DFT results

Crystal; Space group; Functional; Theoretical Eg [eV]; experiment
In6Mg6Li6Te17Se; No. 1; HSEsol; 2.4; -
InAlP2; Pna21; DFT-HSE06; 2.5; Al0.5In0.5P (alloy, F-43m): smallest direct gap = 2.69 eV (film, 5 K)
molybdenum(VI) oxide (MoO3); No. 62; r²SCAN+U; 3.1; MoO3 (orthorhombic layer structure, Pbnm, Pnma): band gap = 3.05 eV (298 K)
Nb4CaO11; No. 182; DFT-HSE06; 4.2; -